Computed values

Compound & Symmetry & System & Theory & Result & experiment \\
\hline
CsScHfO4 & I-4 & - & HSE06 & calculated direct band gap 5.41 eV & - \\
SbAsTe3 & P31 & - & r2SCAN+rVV10 & mean atomic volume 32 Å^3/atom & - \\
tetragonal HfRhAu & P4/nmm, tetragonal & - & r²SCAN & magnetization M 0.0 Bohr magnetons per atom & - \\
hexagonal MnSe & P6₃mc, hexagonal & - & a test of r2SCAN+rVV10's magnetic order (no splitting calculated) & average altermagnetic splitting ⟨ΔE⟩ from HSE06 0.000 eV & - \\
B2 MgAg & Pm3̄m, cubic & - & PBE & magnetization M 0.0 Bohr magnetons per atom & - \\
hexagonal Sc₃BeB₄C & P6̄, hexagonal & - & r2SCAN+rVV10 & bulk modulus K 183 GPa & - \\
cubic K₂NiF₆ & Fm3̄m, cubic & - & PBE & calculated energy gap 1.8 eV & - \\
tetragonal BaIr₂Ga₂ & I4/mmm, tetragonal & spin polarisation off & r²SCAN & enthalpy of formation -0.6 eV per atom & - \\
YPaSe4 & P2/c & - & r2SCAN+rVV10 & enthalpy of formation -1.8 eV per atom & - \\
Rb2SbCl6 & P4/mmm & - & HSE06 & calculated energy gap 0.0 eV & - \\
cubic LiTiMnH₆ & F4̄3m, cubic & - & PBEsol, harmonic & PBEsol frequency of the lowest zone-center optical mode (imaginary given as negative) 259 cm-1; PBEsol wavenumber of the highest mode at q = 0 with no LO-TO correction 1883 cm-1; minimum phonon wavenumber over wave vectors that double the unit cell (DFT-PBEsol, negative when imaginary) 171 cm-1; largest imaginary phonon frequency from PBEsol (shown as negative, 0 if none) 0 cm-1; ω_max (PBEsol phonons) 1905 cm-1; mean vibrational frequency calculated with the PBEsol functional 827 cm-1 & - \\
orthorhombic FeVF₆ & Imma, orthorhombic & - & r2SCAN+U & calculated energy gap 1.4 eV & - \\
tetragonal LaSb & P4/mmm, tetragonal & - & r2SCAN+rVV10 & calculated density 7.22 g/cc; decomposition energy ΔEd (compound minus competing phases) 285 meV atom⁻¹; cohesive energy (E_coh) 4.75 eV per atom; total DOS at the Fermi energy 0.34 per eV per atom & LaSb (Fm-3m): cohesive energy = 913 kJ/mol, or 4.73 eV per atom (heats of formation) \\
ZrNiH3 & Cmcm & - & r²SCAN & calculated density 6.45 g/cc; decomposition energy ΔEd (compound minus competing phases) -102 meV atom⁻¹; cohesive energy (E_coh) 3.95 eV per atom; total DOS at the Fermi energy 0.25 per eV per atom & - \\
rhombohedral Rb₃YCl₆ & R3̄c, rhombohedral & - & HSE06 & calculated direct band gap 6.65 eV; calculated density 2.56 g/cc; decomposition energy ΔEd (compound minus competing phases) -22 meV atom⁻¹ & - \\
rhombohedral RbTlO₂ & R3̄m, rhombohedral & - & r²SCAN & calculated direct band gap 1.42 eV & - \\
orthorhombic GdNb₄Ge & Cmcm, orthorhombic & - & r²SCAN & magnetization M 1.3 Bohr magnetons per atom & - \\
tetragonal MgBe₂F₆ & I4̄2m, tetragonal & - & r²SCAN & magnetization M 0.0 Bohr magnetons per atom & - \\
cubic Ac₂AlMoO₆ & Fm3̄m, cubic & - & r²SCAN & calculated density 8.89 g/cc; cohesive energy (E_coh) 6.49 eV per atom & - \\
triclinic HCl₃O₅ & P1, triclinic & - & r2SCAN+D4 & magnetization M 0.0 Bohr magnetons per atom & - \\
monoclinic Li₃Ni₂RuO₆ & C2/m, monoclinic & - & r²SCAN & enthalpy of formation -1.6 eV per atom & - \\
CaAu2GaAl & P4/nmm & - & r²SCAN & shear modulus G 27 GPa; modulus of elasticity in tension 73 GPa & - \\
tetragonal SrCuF₄ & I4/mcm, tetragonal & - & HSE06 & mean atomic volume 14 Å^3/atom & volume = 14.16 Å³/atom (diffraction) \\
NaPtCrO4 & P21/m & - & r2SCAN+U & enthalpy of formation -1.6 eV per atom & - \\
La2MnFeO6 & P21/c & - & r2SCAN+U & mean atomic volume 12 Å^3/atom & - \\
tetragonal K₃CuC₄ & P4₂/mcm, tetragonal & - & r²SCAN & enthalpy of formation 0.2 eV per atom & - \\
orthorhombic V₇Cr₂B₂C₇ & Cmmm, orthorhombic & - & PBE & bulk modulus K 300 GPa & - \\
CaSn2Se3 & P-3m1 & - & r2SCAN+rVV10 & calculated energy gap 0.5 eV & - \\
cubic ordered Mg₀.₇₅Cd₀.₂₅S & P4̄3m, cubic & - & r²SCAN & magnetization M 0.0 Bohr magnetons per atom & - \\
orthorhombic Ba₅GeO₃ & Cmcm, orthorhombic & - & r²SCAN & bulk modulus K 43 GPa & - \\
hexagonal Cr₂CN & P6̄m2, hexagonal & - & PBE & bulk modulus K 354 GPa & - \\
V2AlB6 & R-3m & - & PBE & enthalpy of formation -0.5 eV per atom & - \\